At the AM05 level, Co3 Cu1 W2 (No. 166) (using the Nb$_2$Co$_3$Cu cell parameters) shows a net moment of 0.27 μB/atom. According to PBEsol, Ni2 Pd1 Pt1 (No. 123) has a net moment of 0.52 μB/atom. At the r2SCAN+rVV10 level, Ge2 I6 V1 (No. 12) shows a net moment of 0.33 μB/atom. According to WC, BaSrFe2C6 (Fm-3m) (on the lattice of BaSrFe2O6) has a net moment of 0.43 μB/atom. According to r2SCAN+D3(BJ), CrSiTe$_3$ (chromium silicon tritelluride) (No. 148) (under uniaxial strain of +2.4% in the [1$\bar{1}$00] direction) has a net moment of 0.60 μB/atom. In the lab, unstrained CrSiTe3 (R-3) shows a saturation moment per atom of 0.56 μB (single crystal, 2 K, vibrating sample magnetometry). According to PBEsol+SOC, Cr1 Se1 Te1 (No. 156) has a net moment of 0.80 μB/atom. At the N12 level, Co3 Ni1 (No. 221) shows a net moment of 1.34 μB/atom. At the PBEsol+SOC level, As2 Ni1 Sr1 V1 (No. 119) shows a net moment of 0.20 μB/atom. According to HSE06, Ag3 Cr1 S4 (No. 215) has a net moment of 0.25 μB/atom. According to HSE03, Co2NiAl (P4/mmm) (-2% uniaxial strain along [110]) has a net moment of 0.85 μB/atom. At the TM level, RhCo5 (P4/mmm) (on the lattice of RhCu5) shows a net moment of 1.62 μB/atom. At the r2SCAN-L level, Ba3 Fe2 O9 Pb1 (No. 164) (remark: not the ground state) shows a net moment of 0.50 μB/atom. At the PBEsol level, GdSH (P63/mmc) shows a net moment of 2.33 μB/atom. According to PBEsol, D019 Fe$_3$Ga (No. 194) (under uniaxial strain of +0.8% in the [0001] direction) has a net moment of 1.60 μB/atom. According to PBEsol+SOC, Co5 Ge1 (No. 10) has a net moment of 1.08 μB/atom. At the HSE06 level, Ge1 O4 V1 (No. 82) (uniaxially strained by -3% along [001], zero transverse strain) shows a net moment of 0.17 μB/atom. According to vdW-DF-C09, Pd3 Ti1 Zn2 (No. 123) has a net moment of 0.01 μB/atom. At the PBEsol+SOC level, Cu2 Gd2 Ge1 Sn1 (No. 187) shows a net moment of 2.34 μB/atom. At the AM05 level, Cu2 Mg1 O6 W1 (No. 146) shows a net moment of 0.00 μB/atom. At the r2SCAN+rVV10 level, O6 Ru1 Ta1 V1 (No. 102) shows a net moment of 0.21 μB/atom. According to HSE06, Mn4 Pd3 Pt1 (No. 139) (uniaxially strained by -3.6% along [100], zero transverse strain) has a net moment of 0.00 μB/atom. At the HSE06 level, Ni3 Pt1 (No. 166) (shear strain of +1.5% between the [1$\bar{1}$00] and [0001] directions) shows a net moment of 0.82 μB/atom. Experimentally, unstrained Ni0.75Pt0.25 (alloy) has a saturation moment per atom of 0.44 μB. According to PBEsol, ScTiCo4Al2 (P4/mmm) has a net moment of 0.04 μB/atom. At the SOGGA level, CrC (chromium monocarbide) (No. 225) (+0.8% biaxial strain parallel to (110)) shows a net moment of 0.35 μB/atom. At the HISS level, Ba1 O6 Pb2 Ru1 (No. 148) shows a net moment of 0.20 μB/atom. At the r2SCAN level, Mn2FeSi3 (Cmmm) shows a net moment of 0.91 μB/atom. According to LDA (VWN), MgVI4 (R-3m) has a net moment of 0.50 μB/atom. According to LDA, alpha-Sr2VO4 (I4/mmm) (+1% biaxial strain in the (001) plane) has a net moment of 0.11 μB/atom. At the MS-B86bl level, Ag1 Ti1 (No. 51) shows a net moment of 0.68 μB/atom. At the HSE06 level, Ca1 Fe4 Mg1 O6 (No. 12) shows a net moment of 1.33 μB/atom. According to TM, Cl6 Mg1 Mo1 (No. 148) has a net moment of 0.25 μB/atom. According to PBEsol, Co2 Sb2 V1 W1 (No. 115) has a net moment of 0.49 μB/atom.